Cu3SbTe4 (P-43m) was studied in DFT-LDA (remark: without LO-TO splitting), where its highest optical phonon frequency at Γ equals 172 cm^-1.

Within DFT (PBEsol), VTiSiGe (Cmm2) (on the lattice of TiNbSiGe) is found to have a density of electronic states g(E) within roughly 0.2 eV on either side of the Fermi level of 0.705 states/eV per atom, a mean carrier speed at the Fermi energy of 2.876 10⁵ m/s, an intraband plasma frequency ω_p (isotropic average) of 4.029 eV and a mean ρ_0 × λ over crystal directions of 11.54 10⁻¹⁶ Ω m².

Within EAM (force field), NiW3 (Pm-3m) is found to have an aggregate compressional wave velocity V_P of 3.665 km/s, a transverse sound velocity v_t of the polycrystalline aggregate of 1.678 km/s and a Debye temperature derived from elastic moduli of 224.1 K.

As measured, PbTe (Fm-3m) has a highest zone-centre phonon of 25.81 cm⁻¹ (rocksalt, single crystal, 100 K, inelastic neutron scattering). Within DFT (PBEsol), rocksalt PbTe (Fm-3m) (remark: without LO-TO splitting) is found to have a highest optical phonon frequency at Γ of 42 cm^-1.

Al2RuCo (P4/mmm) (1 + 1 superlattice) was studied in r2SCAN meta-GGA, where its mean ρ_0 × λ over crystal directions equals 10.50 10⁻¹⁶ Ω m², its ab-plane ρ × λ equals 9.412 10⁻¹⁶ Ω m², its out-of-plane (c-axis) ρλ product equals 13.67 10⁻¹⁶ Ω m², its Poisson's ratio from the Hill-averaged bulk and shear moduli equals 0.244, its aggregate compressional wave velocity V_P equals 7.210 km/s and its transverse sound velocity v_t of the polycrystalline aggregate equals 4.193 km/s.

half-Heusler ZnLiP was studied in DFT (PBEsol), where its Poisson's ratio from the Hill-averaged bulk and shear moduli equals 0.190, its aggregate compressional wave velocity V_P equals 6.183 km/s, its transverse sound velocity v_t of the polycrystalline aggregate equals 3.826 km/s and its Debye temperature derived from elastic moduli equals 506.8 K.

Within rev-vdW-DF2, InCu (P4/nmm) is found to have a mean atomic volume of 18 Å³ per atom.

Within DFT (PBEsol), A15 AuZr3 is found to have a Poisson's ratio from the Hill-averaged bulk and shear moduli of 0.300, an aggregate compressional wave velocity V_P of 4.652 km/s, a transverse sound velocity v_t of the polycrystalline aggregate of 2.486 km/s and a Debye temperature derived from elastic moduli of 303.5 K.

Within PBEsol on HSE06 bands with spin–orbit coupling, AlScN2 (R-3m) (remark: doubtful) is found to have a 300 K electron mobility averaged over x, y and z of 524.3 cm² V⁻¹ s⁻¹, an electron mobility perpendicular to the c axis at room temperature of 510.3 cm² V⁻¹ s⁻¹, a μ_e,∥c (300 K) of 552.4 cm² V⁻¹ s⁻¹, a directionally averaged hole mobility at room temperature of 324.0 cm² V⁻¹ s⁻¹, a hole mobility within the (001) plane at room temperature of 178.6 cm² V⁻¹ s⁻¹ and a μ_h along c at room temperature of 614.9 cm² V⁻¹ s⁻¹.

L12 Pt3In (Pm-3m) was studied in DFT (PBEsol), where its ρ(300 K) equals 20 uOhm cm.

In2BP2As (I-4m2) was studied in PET-OMat-S (machine-learned potential), where its formation energy from the elements equals 0.1 eV per atom.

Within PET-OMat-S (machine-learned potential), AlB3N4 (P63mc) is found to have a mean atomic volume of 7 Å³ per atom.

Experiment gives AgMg (Pm-3m) a volume of 18.00 Å³/atom (diffraction). B2 AgMg (Pm-3m) was studied in WC, where its mean atomic volume equals 18 Å³ per atom.

CdTe (+3% biaxial strain in the (001) plane) was studied in revPBE+D3(BJ), where its energy relative to the unstrained structure equals 5.960 meV atom⁻¹ and its ⟨σ_∥⟩ (tension positive) equals 0.905 GPa.

TaMo (P4/nmm) was studied in DFT (PBEsol), where its ρ(300 K) equals 5 uOhm cm.

TaHfN2 (P-6m2) was studied in DFT (PBEsol), where its density of electronic states g(E) within roughly 0.2 eV on either side of the Fermi level equals 0.321 states/eV per atom, its mean carrier speed at the Fermi energy equals 5.000 10⁵ m/s, its intraband plasma frequency ω_p (isotropic average) equals 4.534 eV, its unscreened plasma energy in the basal plane equals 3.689 eV, its ħω_p,c equals 5.869 eV and its mean ρ_0 × λ over crystal directions equals 12.99 10⁻¹⁶ Ω m².

In the lab, unstrained GaAs (F-43m) shows a volume of 22.59 Å³/atom (diffraction). Within bond-order (force field), GaAs (+1.5% biaxial strain in the (111) plane) is found to have a mean atomic volume of 23 Å³ per atom.

Within PBEsol on HSE06 bands with spin–orbit coupling, AlB2N3 (I-4m2) (-1.6% biaxial strain in the (001) plane) is found to have a 300 K electron mobility averaged over x, y and z of 483.0 cm² V⁻¹ s⁻¹, a 300 K electron mobility averaged within the strain plane of 429.5 cm² V⁻¹ s⁻¹, a μ_e at room temperature (⊥ strained plane) of 589.9 cm² V⁻¹ s⁻¹, a directionally averaged hole mobility at room temperature of 75.26 cm² V⁻¹ s⁻¹, an average hole drift mobility in the plane of strain at room temperature of 83.88 cm² V⁻¹ s⁻¹ and a μ_h (300 K, perpendicular to the strained plane) of 58.02 cm² V⁻¹ s⁻¹.

In the lab, Al (Fm-3m) shows an electron–phonon coupling constant of 0.4 (approximate). Al was studied in r2SCAN meta-GGA, where its λ_ep equals 0.373 and its electronic mean free path at room temperature equals 27.25 nm.

AlYScN3 (P3m1) was studied in HSEsol, where its theoretical minimum direct band gap equals 2.520 eV.

Experimentally, unstrained BaSe (Fm-3m) has a volume of 35.94 Å³/atom (diffraction). Within DFT (PBE), rock-salt BaSe (Fm-3m) (-2% biaxial strain in the (001) plane) is found to have a mean atomic volume of 37 Å³ per atom.

Within DFT (PBEsol), SrAs2O6 (P-31m) (remark: doubtful) is found to have a theoretical minimum direct band gap of 3.791 eV.

Within r2SCAN meta-GGA, TiNi2Sn (Fm-3m) (at 8 GPa) is found to have a density of electronic states g(E) within roughly 0.2 eV on either side of the Fermi level of 0.585 states/eV per atom and a mean carrier speed at the Fermi energy of 3.431 10⁵ m/s.

Experimentally, Li (R-3m) has a = 3.101, c = 22.765 Å (9-layer polytype, polycrystal, 20 K, neutron powder diffraction by Berliner et al.). Within r2SCAN meta-GGA, 9R Li (R-3m) (remark: doubtful) is found to have a lattice parameter along the a axis of 3.084 angstrom, an average nearest-neighbor distance of 3.084 angstrom and a min. Li–1NN distance of 3.084 angstrom.

Within DFT (PBEsol), ZnMgO2 (P-4m2) (+0.8% biaxial strain in the (100) plane) is found to have a mean atomic volume of 12 Å³ per atom.

Within revTPSS, zincblende MgSe (F-43m) is found to have a mean atomic volume of 27 Å³ per atom.

WBeO4 (F-43m) was studied in r2SCAN meta-GGA, where its crystal density equals 3.550 g/cm^3, its average nearest-neighbor distance equals 1.642 angstrom, its lattice parameter along the a axis equals 7.833 angstrom and its average distance from the W site to its 4 nearest neighbors equals 1.777 angstrom.

AlBPSb (P3m1) (+2.4% uniaxial strain along [0001]) was studied in DFT (PBE), where its theoretical band-gap energy equals 0.6 eV.

Measurements on unstrained MgCO3 (magnesite, R-3c) find a thermal conductivity of 5.83 W/(m K) (polycrystal, 298 K, average over crystal orientations), a thermal conductivity of 5.83 W/(m K) and a thermal conductivity of 5.84 W/(m K) (293 K). Within DFT (PBEsol), calcite-type MgCO3 (-0.5% biaxial strain in the (0001) plane) is found to have a lowest optical phonon frequency at Γ (imaginary shown as negative) of 213.5 cm^-1, an average lattice thermal conductivity at room temperature of 16.45 W m⁻¹ K⁻¹, a lattice contribution to the thermal conductivity normal to the c axis at room temperature of 16.41 W m⁻¹ K⁻¹, a lattice thermal conductivity in the c direction at room temperature of 16.52 W m⁻¹ K⁻¹ and an orientation-averaged phonon thermal conductivity at room temperature for isotopically pure material of 16.78 W m⁻¹ K⁻¹.

In the lab, unstrained Li3Sb (β, Fm-3m) shows a band gap of 1.25 eV. Li3Sb (Fm-3m) (-1.6% uniaxial strain along [110]) was studied in DFT (PBEsol), where its theoretical band-gap energy equals 0.6 eV.

Mo2RhPt (P4mm) was studied in r2SCAN meta-GGA, where its mean atomic volume equals 15 Å³ per atom.

Within DFT (PBEsol), HfMoN (P3m1) is found to have a bulk elastic modulus of 240 GPa.